Calculated properties

compound & symmetry & system & experimental value & functional & remark & result \\
\hline
monoclinic titanium palladium sulfide TiPdS4 & P2/m, No. 10 & - & - & rVV10 & - & density 4.035 g/cm³; mean distance to the nearest neighbour 2.445 Å; lattice constant a 5.533 Å; lattice constant b 3.525 Å; lattice constant c 5.961 Å; β of the conventional cell 90.89 ° \\
trigonal magnesium cadmium zinc oxide MgCd2ZnO4 & P3m1, No. 156 & -1.5% equibiaxial strain in (0001) & - & MACE-MPA-0+D3(BJ) (machine-learned potential) & - & volume 14.0 Å³/atom \\
PbPS3 & - & two-dimensional crystal & - & HSE06 hybrid DFT & - & electron affinity 3.83 eV \\
cubic La-In compound LaIn3 & Pm-3m, No. 221 & - & - & DFT (PBEsol) & - & volume 25.9 Å³/atom \\
cubic Mn-Fe-Pt compound MnFePt6 & Fm-3m, No. 225 & - & - & DFT-LDA & not the ground state & net moment 1.05 μB/atom \\
C49-TiSi2 & - & - & TiSi2 (Fddd): volume 14.14 Å³/atom (diffraction) & SevenNet-0 (machine-learned potential) & - & volume 14.4 Å³/atom \\
W7Mo & P-4m2 & -1.5% uniaxial strain along [110] & - & DFT (PBEsol) & - & calculated band gap 0.00 eV \\
Mo2SSe2Te & P3m1 & +1.6% biaxial strain in the (0001) plane, other dimensions held & - & MACE-MPA-0+D3(BJ) (machine-learned potential) & without LO-TO splitting & top optical phonon 398 cm-1 \\
orthorhombic hafnium tin oxide Hf3SnO8 & Amm2, No. 38 & - & - & SCAN & - & mean electron mass 0.54 m_e \\
monoclinic iron chromium silicide FeCrSi2 & P2_1, No. 4 & +3% [100] uniaxial strain & - & SevenNet-l3i5 (machine-learned potential) & - & volume 11.7 Å³/atom \\
orthorhombic Mn-Ga-Al compound Mn2GaAl & Pmmm, No. 47 & - & - & DFT (PBEsol) & - & density of states at the Fermi level 0.521 states/eV per atom; mean Fermi velocity 4.172 10⁵ m/s; spin polarisation near the Fermi level -36.50 %; largest spin moment on one atom 2.444 μB \\
orthorhombic Ga4NP2As & Amm2, No. 38 & pressurized to 8 GPa & - & r2SCAN meta-GGA & - & density of states within about 0.2 eV of the Fermi level 0.062 states/eV per atom \\